First-principles data

## CsYHgTe3 (Cmcm)
DFT (r2SCAN) results
volume per atom: 38.1 Å³/atom

## CoF4 (R-3)
r2SCAN+U results
volume per atom: 13.0 Å³/atom

## ordered Cs0.2K0.8Br (Pmmn)
r2SCAN+rVV10 results
volume per atom: 37.4 Å³/atom

## Co7Al (P-6m2)
DFT (r2SCAN) results
volume per atom: 10.9 Å³/atom

## TiFeCoSi (F-43m)
DFT (r2SCAN) results
volume per atom: 11.6 Å³/atom

## AsSI (C2/m)
r2SCAN+rVV10 results
volume per atom: 27.6 Å³/atom

## ScTa2O6Br (Cmcm)
r2SCAN+rVV10 results
volume per atom: 14.9 Å³/atom

## Li3ScSb2 (P-3m1)
DFT (r2SCAN) results
volume per atom: 19.7 Å³/atom

## RbYTeS (P-3m1)
r2SCAN+rVV10 results
volume per atom: 31.5 Å³/atom

## RhSi (P21/c)
DFT-PBE results
volume per atom: 13.4 Å³/atom
measured: volume = 13.04 Å³/atom (diffraction)

## Rb2AuAlC6 (Pmm2)
DFT (r2SCAN) results
volume per atom: 21.6 Å³/atom

## PuRu2 (Fd-3m)
DFT-PBE results
volume per atom: 17.7 Å³/atom
measured: volume = 17.38 Å³/atom (diffraction)

## Ca2CdP2 (Cmc21)
hybrid DFT (HSE06) results
volume per atom: 23.9 Å³/atom
measured: volume = 23.95 Å³/atom (296 K, diffraction)

## SmRu2Si2 (I4/mmm)
DFT-PBE results
volume per atom: 17.1 Å³/atom

## MnPd2Zn (I4/mmm)
DFT (r2SCAN) results
volume per atom: 14.4 Å³/atom

## Ca2AuP2 (P4/mbm)
DFT (r2SCAN) results
volume per atom: 20.7 Å³/atom

## Th2O3Se (P4/nmm)
r2SCAN+rVV10 results
volume per atom: 16.8 Å³/atom

## KGeF5 (P63/mmc)
DFT-PBE results
volume per atom: 32.0 Å³/atom

## Mg2Si (Pnma)
DFT-PBE results
volume per atom: 19.8 Å³/atom
measured: Mg2Si (Fm-3m): volume = 21.22 Å³/atom (diffraction)

## Rb3Lu2Br9 (P-3m1)
r2SCAN+rVV10 results
volume per atom: 34.0 Å³/atom

## Cs4GeO4 (P-421c)
DFT (r2SCAN) results
volume per atom: 25.5 Å³/atom

## Ca3MnN3 (P63/m)
DFT (r2SCAN) results
volume per atom: 15.9 Å³/atom

## Nb4O5Cl8 (P2)
r2SCAN+rVV10 results
volume per atom: 22.2 Å³/atom

## RbMn3CrO8 (R3m)
r2SCAN+rVV10 results
volume per atom: 14.7 Å³/atom